Ca2Pb3O8 (C2/m)
functional: HSE06
theoretical minimum direct band gap: 2.64 eV

AlLaCaO₄ (I4mm, tetragonal)
functional: HSE06
theoretical minimum direct band gap: 4.93 eV

Ir₃HoGe₇ (R3̄c, rhombohedral)
functional: r2SCAN+rVV10
formation energy per atom: -0.50 eV/atom

Sn₄Ti₆Hf (R3̄m, rhombohedral)
functional: r2SCAN
formation energy per atom: -0.40 eV/atom

LaSiBO₅ (P3₁, trigonal)
functional: HSE06
theoretical electronic band gap: 7.22 eV

RuMgO₄ (P2/c, monoclinic)
functional: r2SCAN
Λ at κ_cum/κ_L = 0.5 (r2SCAN phonon BTE, 300 K): 24.0 nm
proportion of heat-carrying phonon scattering due to four-phonon interactions in an r2SCAN BTE calculation at 300 K: 5.1 %
proportion of κ_lat remaining with grain-boundary scattering in 50 nm grains at 300 K (r²SCAN meta-GGA): 63 %

W₂Si (Fddd, orthorhombic), (011) facet
functional: r2SCAN+rVV10
surface energy per unit area: 3.09 J m-2

chalcopyrite silver aluminium telluride, temperature: 300, grain: 20, mass of: Ag, mass: 63.5
functional: Boltzmann equation in r2SCAN, with Ag's mass set to 63.5
directionally averaged κ_L at 300 K from the r2SCAN phonon BTE with one element's mass altered: 2.36 W/m-K
maximum directional κ_L at 300 K from the r2SCAN phonon Boltzmann transport equation with one element's mass modified: 2.46 W/m-K
lattice thermal conductivity along the least conductive direction at 300 K (BTE, r2SCAN, one element's atomic mass modified): 2.18 W/m-K
κ_L,max/κ_L,min at 300 K (r²SCAN, BTE, mass of one element modified): 1.13
isotopically pure average lattice thermal conductivity at 300 K (r2SCAN, BTE, one element's mass changed): 2.38 W/m-K
r²SCAN BTE mode-averaged phonon linewidth normalized by frequency at 300 K with mass substitution on one element: 2.10 %

Mg2GaSbO6 (R3)
functional: r2SCAN
bulk modulus B: 184 GPa

InZnAgSe₃ (C222₁, orthorhombic)
functional: TASK
theoretical difference between the minimum direct gap and the fundamental gap with the TASK functional: 0.00 eV

ordered Ba₀.₂Sr₀.₈O (C2/m, monoclinic)
functional: r2SCANh
remark: without LO-TO splitting
highest Γ-point phonon frequency: 417 cm⁻¹

AlMg₂CuSe₄ (Pmn2₁, orthorhombic)
functional: HSE06
theoretical electronic band gap: 2.79 eV

In₂Sb₄S₉ (P3̄c1, trigonal), (0001) facet
functional: r2SCAN+rVV10
ionization potential: 4.88 eV

Cs2ZrO3 (Cmcm), gap: HSE06, wavelength: 589, thickness: 500
functional: r2SCAN with independent particles and HSE06's gap
polarization-dependent absorption edge shift: 0.62 eV
α at λ = 589 nm: 0.00 per μm
photovoltaic efficiency limit for an absorber thickness of 500 nm: 0.0 %
IPA optical dielectric constant: 3.31
V-number: 41.6

Ga₆S₇ (P2₁/m, monoclinic)
functional: r2SCAN
net spin moment: 0.00 μB per atom

V₂ScO₆ (P2₁/c, monoclinic), temperature: 300, grain: 50
functional: Boltzmann equation in the hybrid HSE06
remark: without scattering by spins
direction-averaged lattice thermal conductivity κ_lat at 300 K from the HSE06 phonon BTE: 4.15 W/m-K
κ_L along the lowest-κ direction at 300 K (HSE06, BTE): 3.42 W/m-K
ratio of largest to smallest principal lattice thermal conductivity at 300 K from the phonon Boltzmann equation at the HSE06 level: 1.49
isotropically averaged κ_ph for 50 nm grains at 300 K at the HSE06 level: 3.2 W/m-K

TiTaSi (Fmmm)
functional: r2SCAN
shear modulus: 128 GPa
Young modulus: 314 GPa

Na3BP2 (P21/c), compare: mixture
functional: LDA against the same mixture relaxed again
ΔE_LDA vs. competing-phase mixture: 103 meV atom⁻¹

α-aluminum oxide (R3̄c, rhombohedral)
functional: r2SCAN
remark: without LO-TO splitting
highest Γ-point phonon frequency: 760 cm⁻¹
measured: highest zone-centre phonon = 751 cm⁻¹ (corundum, ceramic, Raman backscattering)

BiTeSe3 (P21/m)
functional: r2SCAN+rVV10
V/N: 31.1 Å^3/atom

metacinnabar (mercuric sulfide)
functional: HSE06
theoretical electronic band gap: 0.36 eV
measured: HgS (F-43m): optical gap = 0.54 eV (film, absorption edge from transmission and reflection)

NiBiIO₆ (P3̄1c, trigonal)
functional: Boltzmann equation in r2SCAN+U
proportion of κ_lat due to intermode phonon tunnelling at 300 K (Boltzmann transport, r²SCAN+U): 7.43 %
mean phonon Γ/ω (r2SCAN+U, 300 K): 1.6 %

Cd2Sn2Sb3P (C2)
functional: r2SCAN
V/N: 32.3 Å^3/atom

CuNa₄O₃ (Cc, monoclinic)
functional: Meep, on r2SCAN+U with the gap of HSE06
polarization extinction ratio (PER) of the wire grid at 193 nm: 13.1 dB
wire-grid transmittance T at λ = 193 nm: 43 %